According to PBE0, rock-salt lutetium nitride has a lattice parameter along the a axis of 4.758 angstrom. In experiments on it, a = 4.756 Å (rock salt).

According to PBE+D3, cubic lanthanum dihydride has a lattice parameter along the a axis of 5.601 angstrom. Measurements on LaH2 (Fm-3m) find a = 5.666 Å (fluorite, 298 K).

According to LAK, SrGeO3 (Pm-3m) has a lattice parameter along the a axis of 3.834 angstrom.

At the PBEsol level, YAu3 (Pmmn) shows a lattice parameter along the a axis of 4.968 angstrom, a b-axis length of 6.054 angstrom and a lattice parameter c of 5.090 angstrom.

According to B3LYP, Na₃VB₆O₁₃ (P2₁2₁2₁) (remark: it relaxed far from the starting structure) has a lattice parameter along the a axis of 7.738 angstrom, a b-axis length of 10.329 angstrom and a lattice parameter c of 12.846 angstrom. When it is measured, a = 7.736, b = 10.188, c = 12.57 Å (273 K, diffraction, on the paper's own axes).

According to MS2, NaCl (sodium chloride) has a lattice parameter along the a axis of 5.587 angstrom. As measured, it has a = 5.58 Å.

At the optB88-vdW level, OsSe2 (Pa-3) shows a lattice parameter along the a axis of 6.036 angstrom. Experimentally, it has a = 5.94 Å (C2 (pyrite type), diffraction).

At the revPBE level, B2 TiCo shows a lattice parameter along the a axis of 3.006 angstrom. In experiments on TiCo (Pm-3m), a = 2.991 Å (bcc, X-ray diffraction).